Calculated properties

We ran vdW-DF3-opt2 on BaSrZn2Sn2 (space group P-3m1) and found that its volume is 29.2 Å^3/atom.

In experiments on unstrained SiS2 (bulk chain structure of edge-sharing tetrahedra, Ibam), the highest zone-centre phonon is 630 cm⁻¹ (Raman). When CdI2-type SiS2 (ε_biax = +3% in the (0001) plane, all other strains zero) is calculated with BEEF-vdW (remark: without LO-TO splitting), the highest Γ-point phonon frequency is 531 cm^-1.

We ran r2SCAN on Mg2HgZn3Te6 (space group P3m1) and found that its hole eff. mass (directional harmonic avg.) is 0.282 m_0.

In the lab, TiO2 (Pbcn) shows a band gap of 3.18 eV (powder, nanostructure, valence-loss EELS and UV-VIS diffuse reflectance). We ran HISS on TiO2-II (space group Pbcn) (+3.6% shear strain between [001] and [100]) and found that its calculated bandgap is 4.93 eV.

When CsRbTe2 (space group No. 26) (+2% isotropic strain within the (001) plane) is calculated with HSE06, the volume is 45.3 Å^3/atom.

When NaLiCdSnS3Se (space group No. 1) is calculated with r2SCAN, the calculated bandgap is 1.87 eV.

We ran PBEsol on VNb2Mn3 (space group No. 123) and found that its bulk elastic modulus is 244 GPa.

When BaZnGa2Al (space group No. 119) is calculated with r2SCAN+SOC, the average DOS within approximately ±0.2 eV of the Fermi level is 0.324 states/eV per atom.